Formula & Space group & Case & measured & Functional & Remark & Result \\
\hline
tetragonal Mg₂ZrCu₄Ge & P4/mmm & - & - & SevenNet-0 (machine-learned potential) & without LO-TO splitting & top optical phonon 293 cm-1 \\
trigonal IrAg₂CuAl₄ & P3m1 & uniaxial strain ε = -0.8% along [11-20] & - & PET-MAD-S 1.6 (machine-learned potential) & - & energy relative to the unstrained cell 0.424 meV/atom; uniaxial stress, positive in tension -1.100 GPa \\
monoclinic Ag₂CdGeSe₃Te & Cm & +1.6% (010) biaxial strain & - & DFT (LDA) & - & calculated band gap 0.00 eV \\
monoclinic Cd₆S₃SeTe₂ & C2/m & - & - & PET-OMat-S (machine-learned potential) & - & lowest optical phonon at the zone centre (negative if imaginary) -48.19 cm⁻¹ \\
rhombohedral ordered Sc₀.₅In₀.₅N & R-3m & +0.8% (0001) biaxial strain & - & DFT (LDA) & - & energy relative to the unstrained cell 2.117 meV/atom; mean in-plane stress, positive in tension 3.581 GPa \\
ScAl4N5 & I-4m2 & - & Sc0.20Al0.80N (wurtzite, P63mc): band gap = 5.4 eV (film, optical absorption) & B3PW91 & - & calculated band gap 4.21 eV \\
triclinic Cs₃KH₄O₄ & P1 & - & - & DFT-r2SCAN & - & energy of formation -1.40 eV/atom \\
tetragonal RuSi₂ & I4/mcm & - & - & HSEsol & - & lowest optical phonon at the zone centre (negative if imaginary) 68.63 cm⁻¹ \\
tetragonal AuGaSe₂ & P-4m2 & - & - & BEEF-vdW & - & volume 26.3 Å³/atom \\
L11 PtCu & R-3m & - & - & TM & - & density of states within about 0.2 eV of the Fermi level 0.418 states/eV per atom; mean Fermi velocity 7.538 10⁵ m/s \\
zinc-blende GaN & F-43m & uniaxial strain ε = +1.5% along [111] & unstrained GaN (P63mc): volume = 11.52 Å³/atom (diffraction) & WC & - & volume 11.5 Å³/atom \\
orthorhombic Na₂PbI₄ & Cmmm & +2.4% (001) biaxial strain, out-of-plane dimension fixed & - & WC & - & calculated smallest direct gap 3.013 eV \\